DFT results

| formula | space group | case | functional | remark | K0 [GPa] | measured |
|---|---|---|---|---|---|---|
| MgZnSe₂ | R3m | - | MACE-MPA-0 (machine-learned potential) | - | 51 | - |
| Pt₂LaZn | P4/mmm | - | PET-OMat-S (machine-learned potential) | - | 104 | - |
| LuAg | Pm-3m | - | PET-MAD-S 1.6 (machine-learned potential) | - | 76 | - |
| SnSi₂Ge₃ | Cm | Cm atomic arrangement | PET-OMAD-S (machine-learned potential) | - | 65 | - |
| diamond-cubic Ge | Fd-3m | - | GGA-PBEsol | - | 67 | bulk modulus 75 GPa (diamond, single crystal, adiabatic) |
| CaMgFeH6 | F-43m | - | GGA-PBEsol | - | 72 | - |
| Ta₃Nb₄Ru₇ | P4mm | - | PET-OMat-S (machine-learned potential) | - | 220 | - |
| TiGe | Fm-3m | - | MACE-MPA-0 (machine-learned potential) | - | 128 | - |
| alpha-Ti | - | - | MEAM (force field) | - | 110 | bulk modulus 109.4 GPa (isothermal, piston-cylinder compression) |
| ScInGa₂O₆ | P-3m1 | - | SevenNet-l3i5+D3(BJ) (machine-learned potential) | - | 178 | - |
| Sn₃Si₂ | R3m | - | PET-OMat-S (machine-learned potential) | - | 46 | - |
| In₂Ga₂SSe₃ | P3m1 | - | PBE+D3(BJ) | - | 29 | - |
| Fe | Fm-3m | - | GGA-PBEsol | doubtful | 317 | Fe (phase not stated): bulk modulus 168 GPa (single crystal, 77 K, from single-crystal elastic constants) |
| Ba2YNbO6 | Fm-3m | - | GGA-PBE | - | 135 | - |
| α-cristobalite SiO₂ | - | - | BKS (force field) | - | 22 | bulk modulus 16.4 GPa (Hill average of Brillouin-scattering elastic constants) |
| KClF₄ | I4/mcm | - | GGA-PBEsol | - | 21 | - |
| zinc blende SnGe | - | - | GGA-PBE | - | 43 | - |
| wurtzite MgO | P63mc | on the lattice of ZnO | PBE+D3 | - | 124 | unstrained MgO (rocksalt, Fm-3m): bulk modulus 161.6 GPa (single crystal, ultrasonic resonance) |
| fcc In | - | - | GGA-PBEsol | - | 45 | In (fct, I4/mmm): bulk modulus 41.1 GPa |
| NbN | Fm-3m | - | GGA-PBEsol | - | 336 | bulk modulus 348 GPa |
| TiHfCo2Si2 | P21/m | - | PET-OMat-S (machine-learned potential) | - | 175 | - |
| MgFeGe | P-62m | - | SevenNet-0 (machine-learned potential) | - | 86 | - |
| RuFeSe₄ | P2/m | - | LDA | - | 152 | - |
| Ce2MnN2Cl2 | I4/mmm | - | MACE-MPA-0 (machine-learned potential) | - | 63 | - |